Calculations on a (21-31)-oriented surface of barringerite (Fe<sub>2</sub>P) with r2SCAN yield a γ<sub>surf</sub> of 1.59 J m⁻². With r2SCAN+rVV10, we obtain for Cd<sub>4</sub>MgO<sub>5</sub> in I4/mmm an average volume per atom of 12.3 Å³/atom. With r2SCAN, we obtain for NdFe2Si2 in I4/mmm (elements: metals) an E<sub>form</sub> of the lowest-energy stoichiometric antisite pair of 2.16 eV. With r2SCANh, we obtain for FeMnVSi in F-43m an E<sub>form</sub> of -0.20 eV atom⁻¹. Calculations on the (001) surface of La4Zn3O4TeSe2S2 in I-4m2 with r2SCAN yield a γ<sub>surf</sub> of 0.54 J m⁻². With r2SCAN, we obtain for NiPdPt2 in P4/mmm a bulk modulus B of 230 GPa. Calculations on V<sub>6</sub>Mg<sub>6</sub>LiO<sub>13</sub> in R-3 with r2SCAN yield a crystal density of 4.51 g/cc and an E<sub>coh</sub> per atom of 5.57 eV atom⁻¹. Calculations on GaCoNb<sub>4</sub> in P4/mcc with r2SCAN yield an average volume per atom of 16.3 Å³/atom. Calculations on CuNbO4 in P2/c with HSE06 yield a theoretical E<sub>gap</sub> of 1.97 eV. With PBEsol, we obtain for Zr<sub>20</sub>Al<sub>6</sub>N<sub>15</sub> in Amm2 a total magnetic moment per atom of 0.00 μB/atom. With HSE06, we obtain for V2O5 in C2/m a theoretical smallest direct band-gap energy E<sub>g</sub>,dir of 3.31 eV. In experiments on V2O5 (Pmmn), the smallest direct gap is 2.3 eV (powder, diffuse reflectance). With r2SCAN, we obtain for MoTi<sub>8</sub>C<sub>6</sub>Sb<sub>2</sub> in Pc an average volume per atom of 13.5 Å³/atom. With r2SCAN, we obtain for C40 TaGe<sub>2</sub> a crystal density of 11.26 g/cc, an energy above the convex hull of competing phases of 26 meV atom⁻¹, an E<sub>coh</sub> per atom of 5.44 eV atom⁻¹ and a density of states at the Fermi energy of 0.39 per eV per atom. Experiment gives it a density of 11.392 g/cm³ (CrSi2 type, X-ray density). Calculations on a (110)-oriented surface of BeCN<sub>2</sub> in Cmc2<sub>1</sub> with r2SCAN yield a γ<sub>surf</sub> of 0.36 J m⁻². With DD-RSH-CAM with spin-orbit coupling, we obtain for ZnGeTe<sub>2</sub> in P3m1 an offset of the lowest direct gap above the band gap calculated with DD-RSH-CAM of 0.07 eV. Calculations on Ba3BiO5 in C2/m with r2SCAN yield a total magnetic moment per atom of 0.00 μB/atom. Calculations on Rh<sub>2</sub>BaSb<sub>2</sub> in P4/nmm with r2SCAN+rVV10 yield an E<sub>form</sub> of -0.79 eV atom⁻¹. With r2SCAN, we obtain for MgLaBaAsO<sub>6</sub> in F-43m a crystal density of 6.54 g/cc, an energy above the convex hull of competing phases of 88 meV atom⁻¹ and an E<sub>coh</sub> per atom of 5.49 eV atom⁻¹. With r2SCAN, we obtain for a (211)-oriented surface of V<sub>3</sub>Ta<sub>3</sub>C in Fd-3m a γ<sub>surf</sub> of 3.10 J m⁻². Calculations on Tl<sub>2</sub>Ba<sub>5</sub>Mn<sub>5</sub>S<sub>12</sub>O<sub>48</sub> in P1 with r2SCAN+U yield an E<sub>form</sub> of -2.04 eV atom⁻¹. Calculations on SnIrGe in R-3m with a learned potential, on a structure that the potential relaxed and DFT didn't yield a MLIP-relaxed volume (no DFT relaxation) of 19.03 Å³/atom, a MLFF formation energy E<sub>form</sub> of the MLFF-optimised structure without DFT re-optimisation of -0.243 eV atom⁻¹ and a MLIP energy above competing phases (MLIP-relaxed structure, no DFT relaxation) of 77 meV atom⁻¹. Calculations on GdO in P3m1 with r2SCAN yield a crystal density of 8.11 g/cc, an energy above the convex hull of competing phases of 81 meV atom⁻¹, an E<sub>coh</sub> per atom of 6.45 eV atom⁻¹ and a density of states at the Fermi energy of 0.13 per eV per atom. With LDA, we obtain for Ti3Si2 in P63mc a crystal density of 4.56 g/cc, an energy above the convex hull of competing phases of 21 meV atom⁻¹ and a density of states at the Fermi energy of 0.68 per eV per atom. With r2SCAN+rVV10, we obtain for Ba3NiAs2Cl4 in P21/m (remark: the magnetic order is undecided) a total magnetic moment per atom of 0.06 μB/atom. With r2SCAN, we obtain for a neutral Ni vacancy in Sc3NiPd2 in P4/mmm (Ni-rich) a ΔE<sub>f</sub> of 1.18 eV. With r2SCAN, we obtain for CoSbTe in P2<sub>1</sub>/c an E<sub>form</sub> of -0.18 eV atom⁻¹. Calculations on low-temperature 4H-MnSrO<sub>3</sub> with HSE06 yield an E<sub>form</sub> of -2.31 eV atom⁻¹. With r2SCAN, we obtain for the (110) surface of PbS2 in I4/mcm a γ<sub>surf</sub> of 0.31 J m⁻². Calculations on GaMn<sub>4</sub>Cu<sub>7</sub>SrGe<sub>3</sub>Se<sub>16</sub> in P1 with HSE06 yield a highest magnetic moment on any atom of 4.42 Bohr magnetons and a magnetic polarization J of 0.00 T. Calculations on the (110) surface of NiPd3Be4 in P4/mmm (no spin) with r2SCAN yield a γ<sub>surf</sub> of 1.90 J m⁻². With derived from a search for surface states (r2SCAN), we obtain for B3 BeSe a fraction of the bulk semilocal band gap retained at the surface of 91 %. Calculations on Be<sub>8</sub>Se<sub>9</sub> in Cm with r2SCAN+rVV10 yield a total magnetic moment per atom of 0.00 μB/atom.